Crystal, Space group, System, Functional, Remark, Result, measured
ScInAl2As4, P4/mmm, -, DFT-PBEsol, -, E_f -0.41 eV per atom, -
CoRuSi4, R-3m, 8 GPa, DFT-PBE, -, volume 13.4 Å³ per atom, -
CPbSiSn, Pmm2, at the lattice parameters of GeSiCSn, RPBE, -, average DOS within approximately ±0.2 eV of the Fermi level 0.230 states/eV per atom; mean carrier speed at the Fermi energy 9.747 10⁵ m/s, -
C5GeSi6, Cm, under +3% shear between [100] and [010], PET-OMAD-S (machine-learned potential), -, strain energy per atom 3.256 meV per atom; shear stress σ_s 2.892 GPa, -
Al4SbAs3, P-43m, -, rSCAN, -, effective mass of electrons 0.19 m0, -
Co2CrFe3O8, R-3m, "+1.5% biaxial strain in the (0001) plane, other dimensions held", DFT-PBE, -, net magnetization 0.66 Bohr magnetons per atom, "unstrained CoFe1.5Cr0.5O4 (alloy, Fd-3m): saturation moment per atom = 0.416 μB (5 K, SQUID hysteresis loop to 5 T)"
AlAsB2Sb2, P3m1, -, DFT-PBEsol, -, calculated E_g (direct) 1.205 eV, -
CoMnS2, R-3m, +2% axial strain along [0001] at fixed cross-section, DFT-PBEsol, -, mean nearest-neighbor separation 2.359 angstrom; shortest S–neighbor distance in the first coordination shell 2.318 angstrom; maximum first-shell S–neighbour separation r_max 2.481 angstrom, -
Li3S2Se, P4/mmm, -, DFT (r2SCAN), -, average DOS within approximately ±0.2 eV of the Fermi level 0.286 states/eV per atom, -
cubic perovskite AlLaO3, -, -, GW (G0W0 from PBE), -, calculated E_g (direct) 4.995 eV, "AlLaO3 (perovskite, R-3c): band gap = 5.6 eV"
MgTe3Zn2, P3m1, -, MACE-MPA-0 (machine-learned potential), -, volume 31.4 Å³ per atom, -
InNiZnZr2, Cmmm, -, PET-OMat-S (machine-learned potential), without LO-TO splitting, highest-frequency Γ mode without LO–TO splitting 246 1/cm, -
In4TeSe2S, P3m1, -, DFT (LDA), -, volume 28.7 Å³ per atom, -
AuBiO6V2, Pmm2, -, SCAN, -, net magnetization 0.17 Bohr magnetons per atom, -
Al2LaO6Y, P4/mmm, -, MACE-MPA-0+D3(BJ) (machine-learned potential), without LO-TO splitting, highest-frequency Γ mode without LO–TO splitting 765 1/cm, -
VSiC2, P3m1, -, DFT (r2SCAN), doubtful, average DOS within approximately ±0.2 eV of the Fermi level 0.207 states/eV per atom, -